DFT results

Task: estimate the r²SCAN result for HfRuNiAl [F-43m, #216] (remark: without LO-TO splitting).
Answer: highest zone-center phonon 286 cm-1

Q: What does PBEsol+SOC give for γ-CuI [F-43m, #216] (remark: without LO-TO splitting)?
A: The highest zone-center phonon is 144 cm-1.
As measured, it has a highest zone-centre phonon of 133 cm⁻¹ (single crystal, 80 K, Raman).

Task: estimate the HSE06 result for MoCr7 [I4/mmm, #139] (remark: without LO-TO splitting).
Answer: highest zone-center phonon 362 cm-1

Q: What does r²SCAN+D3(BJ) give for CaBiO2Cl [P2_1/m, #11] (remark: without LO-TO splitting)?
A: The highest zone-center phonon is 597 cm-1.

Q: What does PBEsol give for cubic CsCaBr3 (remark: without LO-TO splitting)?
A: The highest zone-center phonon is 207 cm-1.

Q: What does HSE06 give for In4SSe [C2/m] (+2% biaxial strain in the (001) plane) (remark: without LO-TO splitting)?
A: The highest zone-center phonon is 167 cm-1.

Task: estimate the PBEsol result for Al3PAsSb [Cm, #8] (shear strain of +4.5% between the [010] and [001] directions) (remark: without LO-TO splitting).
Answer: highest zone-center phonon 415 cm-1

Task: estimate the PBEsol result for In3Ga2AlN6 [P3m1] (remark: without LO-TO splitting).
Answer: highest zone-center phonon 762 cm-1

Q: What does PET-OMAD-S (machine-learned potential) give for Mg3MoP4 [Pmn2_1, #31] (+0.5% uniaxial deformation along [100]) (remark: without LO-TO splitting)?
A: The highest zone-center phonon is 423 cm-1.

Task: estimate the r²SCAN result for Cs5H4F [R-3m, #166] (remark: without LO-TO splitting).
Answer: highest zone-center phonon 721 cm-1

Task: estimate the PET-MAD-S 1.6 (machine-learned potential) result for W3SiGe5 [C2] (+5.4% shear strain between [001] and [010]) (remark: without LO-TO splitting).
Answer: highest zone-center phonon 357 cm-1

Task: estimate the r²SCAN result for CsGaTe2 [C2/c, #15] (remark: without LO-TO splitting).
Answer: highest zone-center phonon 233 cm-1

Q: What does PET-OMAD-S (machine-learned potential) give for CaAl2S4 [I422] (remark: without LO-TO splitting)?
A: The highest zone-center phonon is 501 cm-1.

Q: What does optPBE-vdW give for BaRhPO6 [P312, #149] (remark: without LO-TO splitting)?
A: The highest zone-center phonon is 708 cm-1.

Task: estimate the PBEsol result for Cd2Mg2SeTe3 [R3m, #160] (remark: without LO-TO splitting).
Answer: highest zone-center phonon 276 cm-1

Q: What does r²SCAN give for YCu3P2 [P-3m1] (remark: without LO-TO splitting)?
A: The highest zone-center phonon is 291 cm-1.

Task: estimate the PBEsol result for fluorite ThO2 (-2.25% uniaxial deformation along [111]) (remark: without LO-TO splitting).
Answer: highest zone-center phonon 461 cm-1
Measurements on unstrained ThO2 (Fm-3m) find a highest zone-centre phonon of 465.7 cm⁻¹ (Raman).

Task: estimate the r²SCAN result for In2AlGaS4 [Cm] (-0.5% biaxial strain in the (010) plane) (remark: without LO-TO splitting).
Answer: highest zone-center phonon 470 cm-1

Q: What does MACE-MPA-0 (machine-learned potential) give for Pt2Cl5F3 [Cm, #8] (remark: without LO-TO splitting)?
A: The highest zone-center phonon is 578 cm-1.

Task: estimate the PBEsol result for Sr4Sc4In3Ga [I4mm, #107] (+2% uniaxial deformation along [110]) (remark: without LO-TO splitting).
Answer: highest zone-center phonon 223 cm-1

Q: What does LDA give for VCo3Se4 [P-43m, #215] (remark: without LO-TO splitting)?
A: The highest zone-center phonon is 367 cm-1.

Task: estimate the PBEsol result for YCuHfS4 [Imma, #74] (remark: without LO-TO splitting).
Answer: highest zone-center phonon 362 cm-1

Task: estimate the MACE-MPA-0 (machine-learned potential) result for CuHg2GaTeS3 [P1, #1] (remark: without LO-TO splitting).
Answer: highest zone-center phonon 282 cm-1

Task: estimate the PET-OMat-S (machine-learned potential) result for ZnSn2 [C2/m, #12] (remark: doubtful: it relaxed to a cell whose proportions differ from the given one's by over 8%; without LO-TO splitting).
Answer: highest zone-center phonon 134 cm-1

Task: estimate the PBEsol result for MgRuPdIn [F-43m, #216] (biaxially strained by -2.4% in the (111) plane) (remark: without LO-TO splitting).
Answer: highest zone-center phonon 308 cm-1

Task: estimate the LDA result for Sn3Ge3Si2 [P3m1, #156] (remark: without LO-TO splitting).
Answer: highest zone-center phonon 445 cm-1

Q: What does SevenNet-l3i5 (machine-learned potential) give for TaVTi4Ga2 [I4/mmm, #139] (biaxially strained by -2% in the (001) plane) (remark: doubtful: it relaxed to a cell whose proportions differ from the given one's by over 8%; without LO-TO splitting)?
A: The highest zone-center phonon is 289 cm-1.

Task: estimate the SevenNet-l3i5 (machine-learned potential) result for Ti5In [P-62m, #189] (biaxially strained by +0.5% in the (0001) plane) (remark: without LO-TO splitting).
Answer: highest zone-center phonon 194 cm-1

Task: estimate the PBEsol result for SrCa2LaNi [P4/mmm, #123] (biaxially strained by -0.75% in the (100) plane) (remark: without LO-TO splitting).
Answer: highest zone-center phonon 202 cm-1

Q: What does r²SCAN give for Ni2CuAl [I4/mmm, #139] (biaxially strained by +0.5% in the (001) plane) (remark: without LO-TO splitting)?
A: The highest zone-center phonon is 335 cm-1.

Q: What does PBEsol give for Ti2NbAl2 [Amm2, #38] (remark: without LO-TO splitting)?
A: The highest zone-center phonon is 298 cm-1.

Q: What does PBEsol give for antifluorite Mg2Si (biaxially strained by +1% in the (001) plane) (remark: without LO-TO splitting)?
A: The highest zone-center phonon is 274 cm-1.
When unstrained Mg2Si (Fm-3m) is measured, the highest zone-centre phonon is 266.9 cm⁻¹ (300 K, infrared-active TO mode).